Calculated properties

## tetragonal Sr3Zr2O7 (space group I4/mmm, tetragonal)
HSE06 hybrid DFT results
calculated smallest valence-to-conduction band separation at the same k-point: 5.03 eV
calculated energy gap including spin-orbit interaction: 4.75 eV

## monoclinic SrMn4O8 (space group P2_1/c, monoclinic)
HSE06 hybrid DFT results
calculated smallest valence-to-conduction band separation at the same k-point: 2.66 eV

## monoclinic Pb3(BO3)2 (space group C2/m, monoclinic)
HSE06+D3 results
calculated smallest valence-to-conduction band separation at the same k-point: 4.01 eV
calculated energy gap including spin-orbit interaction: 3.63 eV
mass density: 7.52 g/cc
decomposition energy (negative if stable): 29 meV per atom

## triclinic CaNbO4 (space group P-1, triclinic)
HSE06 hybrid DFT results
calculated smallest valence-to-conduction band separation at the same k-point: 4.76 eV

## rhombohedral Pb3As2Te2S4 (space group R-3m, rhombohedral)
HSE06 hybrid DFT results
calculated smallest valence-to-conduction band separation at the same k-point: 0.61 eV

## tetragonal Zn2SnSiAs4 (space group I-4, tetragonal)
HSEsol results
calculated smallest valence-to-conduction band separation at the same k-point: 1.44 eV
calculated energy gap including spin-orbit interaction: 1.32 eV
mass density: 5.24 g/cc
decomposition energy (negative if stable): 7 meV per atom

## delafossite LuAgO2 (space group R-3m, rhombohedral)
HSE06 hybrid DFT results
calculated smallest valence-to-conduction band separation at the same k-point: 4.38 eV
calculated energy gap including spin-orbit interaction: 3.47 eV

## wurtzite-stannite Li2CdGeS4
HSE06 hybrid DFT results
calculated smallest valence-to-conduction band separation at the same k-point: 3.51 eV
experimental value: band gap 3.05 eV (powder, diffuse reflectance)

## cubic La3Ga5O12 (space group Ia-3d, cubic)
HSE06 hybrid DFT results
calculated smallest valence-to-conduction band separation at the same k-point: 4.77 eV
calculated energy gap including spin-orbit interaction: 4.76 eV
mass density: 6.28 g/cc
decomposition energy (negative if stable): -10 meV per atom

## orthorhombic Ag2ZrF7 (space group Cmcm, orthorhombic)
HSE06 hybrid DFT results
calculated smallest valence-to-conduction band separation at the same k-point: 2.61 eV

## Al4Sb3As (space group P-43m)
HSE06+D3 results
calculated smallest valence-to-conduction band separation at the same k-point: 1.59 eV
calculated energy gap including spin-orbit interaction: 1.31 eV
mass density: 4.29 g/cc
decomposition energy (negative if stable): 24 meV per atom

## tetragonal Ag2BeSnSe4 (space group I-42m, tetragonal)
r2SCAN meta-GGA results
calculated smallest valence-to-conduction band separation at the same k-point: 0.18 eV

## monoclinic Pb2TeO5 (space group C2/c, monoclinic)
r2SCAN+rVV10 results
calculated smallest valence-to-conduction band separation at the same k-point: 2.91 eV

## monoclinic Ag2Al2Te3S (space group C2, monoclinic)
HSE06+D3 results
calculated smallest valence-to-conduction band separation at the same k-point: 2.25 eV
calculated energy gap including spin-orbit interaction: 2.13 eV
mass density: 5.31 g/cc
decomposition energy (negative if stable): 46 meV per atom

## trigonal Cd(OCN)2 (space group P-3m1, trigonal)
HSE06 hybrid DFT results
calculated smallest valence-to-conduction band separation at the same k-point: 5.20 eV

## orthorhombic CaO3 (space group Aea2, orthorhombic)
HSE06 hybrid DFT results
calculated smallest valence-to-conduction band separation at the same k-point: 4.66 eV

## tetragonal ordered Mg0.8Hg0.2Se (space group I-4m2, tetragonal)
HSE06 hybrid DFT results
calculated smallest valence-to-conduction band separation at the same k-point: 2.35 eV

## HgTeSe2 (space group P21/c)
r2SCAN+rVV10 results
calculated smallest valence-to-conduction band separation at the same k-point: 1.06 eV

## rhombohedral Ba4ZrO6 (space group R-3c, rhombohedral)
HSE06 hybrid DFT results
calculated smallest valence-to-conduction band separation at the same k-point: 4.58 eV
calculated energy gap including spin-orbit interaction: 4.57 eV

## AlAs
HSE06 hybrid DFT results
calculated smallest valence-to-conduction band separation at the same k-point: 2.95 eV
calculated energy gap including spin-orbit interaction: 1.97 eV
experimental value: smallest direct gap 3.02 eV (298 K, at zone centre), band gap 2.13 eV (zincblende, 300 K)

## rhombohedral KSmO2 (space group R-3m, rhombohedral)
HSE06 hybrid DFT results
remark: 4f levels left out
calculated smallest valence-to-conduction band separation at the same k-point: 5.42 eV
calculated energy gap including spin-orbit interaction: 5.23 eV

## cubic perovskite CsHgF3 (space group Pm-3m, cubic)
HSE06 hybrid DFT results
calculated smallest valence-to-conduction band separation at the same k-point: 4.98 eV
calculated energy gap including spin-orbit interaction: 2.32 eV

## monoclinic LaCuSe2 (space group P2_1/c, monoclinic)
HSE06 hybrid DFT results
calculated smallest valence-to-conduction band separation at the same k-point: 1.72 eV

## hexagonal KZnSb (space group P6_3/mmc, hexagonal)
HSE06 hybrid DFT results
calculated smallest valence-to-conduction band separation at the same k-point: 1.42 eV
calculated energy gap including spin-orbit interaction: 1.21 eV

## monoclinic RbAu(SeO4)2 (space group C2/m, monoclinic)
HSE06 hybrid DFT results
calculated smallest valence-to-conduction band separation at the same k-point: 3.12 eV

## trigonal Dy2O2S (space group P-3m1, trigonal)
HSE06 hybrid DFT results
remark: 4f levels left out
calculated smallest valence-to-conduction band separation at the same k-point: 4.36 eV
calculated energy gap including spin-orbit interaction: 4.02 eV

## MnNbO4 (space group P-1)
HSE06 hybrid DFT results
calculated smallest valence-to-conduction band separation at the same k-point: 2.75 eV

## rock-salt TlCl (space group Fm-3m, cubic)
HSE06 hybrid DFT results
calculated smallest valence-to-conduction band separation at the same k-point: 3.03 eV
calculated energy gap including spin-orbit interaction: 2.81 eV
experimental value: TlCl (Pm-3m): smallest direct gap 3.42 eV, band gap 3.2 eV (single crystal, luminescence excitation spectra)

## Li2SnSe3 (space group Cc)
HSE06 hybrid DFT results
calculated smallest valence-to-conduction band separation at the same k-point: 2.21 eV
calculated energy gap including spin-orbit interaction: 2.12 eV

## monoclinic NaNbS6 (space group Cc, monoclinic)
HSE06 hybrid DFT results
calculated smallest valence-to-conduction band separation at the same k-point: 2.58 eV
calculated energy gap including spin-orbit interaction: 2.49 eV

## Sr4Al6O12Se (space group I-43m)
HSE06 hybrid DFT results
calculated smallest valence-to-conduction band separation at the same k-point: 4.12 eV

## monoclinic ordered In0.5Ga1.5O3 (space group Cm, monoclinic)
HSE06 hybrid DFT results
calculated smallest valence-to-conduction band separation at the same k-point: 3.61 eV
experimental value: In0.5Ga1.5O3 (alloy, monoclinic beta-Ga2O3 type (dominant), C2/m): band gap 4.55 eV (film)